{"compound": "orthorhombic-I zirconia", "space_group": "Pbca", "method": "HSE06+D3", "calculated least direct gap [eV]": 5.62, "density [g/cm³]": 6.22, "energy above competing phases [meV/atom]": 6, "experiment": "ZrO2 (monoclinic, P21/c): smallest direct gap = 5.3 eV (electron energy loss spectroscopy), density = 5.83 g/cm³ (theoretical density)"}
{"compound": "orthorhombic CuIn3P2S2", "space_group": "Fmm2", "method": "DFT (r2SCAN)", "shear modulus [GPa]": 31, "Young's modulus [GPa]": 80}
{"compound": "orthorhombic CoGe8Sc4", "space_group": "Pmm2", "method": "DFT (r2SCAN)", "magnetic moment [μB per atom]": 0.0}
{"compound": "triclinic BaGa2Se6Si", "space_group": "P1", "method": "hybrid DFT (HSE06)", "lattice thermal conductivity along a at 300 K by the Boltzmann equation in HSE06 [W/(m K)]": 0.57, "lattice thermal conductivity along b at 300 K by the Boltzmann equation in HSE06 [W/(m K)]": 0.60, "lattice thermal conductivity along c at 300 K by the Boltzmann equation in HSE06 [W/(m K)]": 0.56, "free path beyond which half of the heat is carried at 300 K by the Boltzmann equation in HSE06 [nm]": 11.4, "mean lattice thermal conductivity with one isotope of each element at 300 K by the Boltzmann equation in HSE06 [W/(m K)]": 0.60, "share of the heat-carrying phonons' scattering that is by four-phonon collisions at 300 K by the Boltzmann equation in HSE06 [%]": 15.1}
{"compound": "rhombohedral HgMgTe2", "space_group": "R3m", "method": "HSEsol", "remark": "without LO-TO splitting", "highest zone-center phonon [cm⁻¹]": 249}
{"compound": "monoclinic AsMgPSn", "space_group": "Cc", "method": "r2SCAN+rVV10", "formation energy [eV per atom]": -0.4}
{"compound": "monoclinic Be2Te3Zn", "space_group": "Cc", "method": "PBEsol, with the gap widened to HSE06's", "electronic permittivity with the gap widened to HSE06's": 7.1, "static permittivity with the gap widened to HSE06's": 8.7}
{"compound": "Ag6Si2O7", "space_group": "P2/c", "system": "(110) surface", "method": "DFT (r2SCAN)", "surface energy [J/m²]": 0.6}
{"compound": "monoclinic GaIrO6Sr2", "space_group": "C2/m", "method": "Meep, on r2SCAN", "wire-grid extinction ratio at 365 nm [dB]": 4.1, "wire-grid transmittance at 365 nm [%]": 80}
{"compound": "Np", "space_group": "Pnma", "method": "time-dependent r2SCAN", "main peak of electron energy loss by TDDFT [eV]": 35.5}
{"compound": "orthorhombic CoLiO4Sb", "space_group": "Imma", "method": "r2SCAN+rVV10, calibrated", "isomer shift of ¹²¹Sb [mm/s]": 6.68}
{"compound": "triclinic O8TiV3", "space_group": "P1", "method": "Boltzmann equation in r2SCAN+U", "share of the lattice thermal conductivity that is tunnelling between modes at 300 K by the Boltzmann equation in r2SCAN+U [%]": 9.56, "mean width of the phonons, as a share of their frequency, in r2SCAN+U at 300 K [%]": 1.8}
{"compound": "Mn3Fe4(PO4)6", "space_group": "P-1", "method": "r2SCAN+U", "volume [Å³ per atom]": 11}
{"compound": "monoclinic AgGaS3Zn", "space_group": "Cc", "system": "temperature: 300, bands: hse06, carriers: holes, doping: 19", "method": "r2SCAN's bands fitted to HSE06's (with spin-orbit coupling)", "band gap of the bands used, in HSE06 with spin-orbit coupling [eV]": 2.29}
{"compound": "tetragonal Ba5I4Tl", "space_group": "I4/m", "method": "DFT (r2SCAN)", "shear modulus [GPa]": 9, "Young's modulus [GPa]": 24}
{"compound": "orthorhombic Fe2TiO5 (ferric titanate)", "space_group": "Cmc21", "method": "DFT (r2SCAN)", "calculated least direct gap [eV]": 1.79, "experiment": "Fe2TiO5 (alloy, Cmcm): smallest direct gap = 2.16 eV (diffuse reflectance)"}
{"compound": "tetragonal Cd3Te4Zn (110) surface", "space_group": "I-42m", "method": "r2SCAN+rVV10", "surface energy [J/m²]": 0.4}
{"compound": "stannite CuInS4Zn2", "system": "temperature: 300, mass of: Zn, mass: 18.5", "method": "Boltzmann equation in r2SCAN, with Zn's mass set to 18.5", "mean lattice thermal conductivity at 300 K by the Boltzmann equation in r2SCAN, with one element's mass changed [W/(m K)]": 12.27, "lattice thermal conductivity in its best direction at 300 K by the Boltzmann equation in r2SCAN, with one element's mass changed [W/(m K)]": 13.19, "lattice thermal conductivity in its worst direction at 300 K by the Boltzmann equation in r2SCAN, with one element's mass changed [W/(m K)]": 10.44, "ratio of the best direction's lattice thermal conductivity to the worst's at 300 K by the Boltzmann equation in r2SCAN, with one element's mass changed": 1.26, "mean lattice thermal conductivity with one isotope of each element at 300 K by the Boltzmann equation in r2SCAN, with one element's mass changed [W/(m K)]": 12.39, "mean width of the phonons, as a share of their frequency, at 300 K by the Boltzmann equation in r2SCAN, with one element's mass changed [%]": 1.64}
{"compound": "tetragonal AlIn3Sc4", "space_group": "P4/mmm", "method": "vdW-DF-cx", "formation energy [eV per atom]": -0.5}
{"compound": "Ag4CdGe2S7", "space_group": "Cc", "method": "r2SCAN+rVV10", "magnetic moment [μB per atom]": 0.0}
{"compound": "inverse spinel nickel aluminate", "space_group": "Imma", "method": "r2SCAN+U", "density [g/cm³]": 4.43, "energy above competing phases [meV/atom]": 61, "experiment": "NiAl2O4 (spinel, Fd-3m): density = 4.5 g/cm³ (X-ray density)"}
{"compound": "tetragonal As4BeGe2Zn", "space_group": "I-42m", "system": "start: HSE06", "method": "GW (G0W0@HSE06)", "calculated band gap [eV]": 0.8}
{"compound": "Ca2Cu3", "space_group": "Cmce", "method": "HSE06, intrinsic part, bands filled at 300 K", "spin Hall conductivity in HSE06 [ħ/e S/cm]": 104, "spin Hall conductivity in HSE06 with the spin along its own flow [ħ/e S/cm]": 78}
{"compound": "orthorhombic CuK2NbS4", "space_group": "Fddd", "method": "HSEsol", "static dielectric constant": 8}